| Crystal | Space group | System | observed | Functional | Remark | Work function [eV] |
|---|---|---|---|---|---|---|
| FeSe | P4/nmm | freestanding sheet, 4-layer | FeSe (P4/nmm): work function = 5.05 eV (on the (001) face, by laser photoemission, on a cleaved crystal) | LDA | doubtful | 4.20 |
| MoPt2-type VNi2 (001) | - | t_film = 3.8 Å | - | r²SCAN | - | 4.99 |
| ordered W0.5Mo0.5GeSi (110) | P4mm | t_film = 4.6 Å | - | PBEsol | - | 4.52 |
| Si3CGe2 (100) | I-4m2 | t_film = 7.2 Å | - | rev-vdW-DF2 | - | 4.86 |
| ThSb2 | - | (100) thin film, ca. 9 Å thick, outermost antimony exchanged for bismuth | - | r²SCAN | - | 4.84 |
| VTaC2 (10-10) | R-3m | t_film = 5.3 Å | - | PBE | - | 4.28 |
| Sn2WCrS8 | Pmm2 | freestanding sheet, 2-layer | - | r²SCAN | doubtful | 3.91 |
| LaNiBN (001) | P4/nmm | t_film = 22.4 Å | - | PBE | - | 2.18 |
| W3GeSi5 (100) | Fmm2 | t_film = 4.6 Å | - | PBEsol | - | 4.65 |
| TaS2 | - | freestanding sheet | - | PBEsol | - | 5.97 |
| Ge2Si | I4/mmm | freestanding sheet, 1L | - | rev-vdW-DF2 | - | 4.52 |
| HfSnS2Se2 | P2/m | freestanding sheet, 1L | - | LDA | - | 6.08 |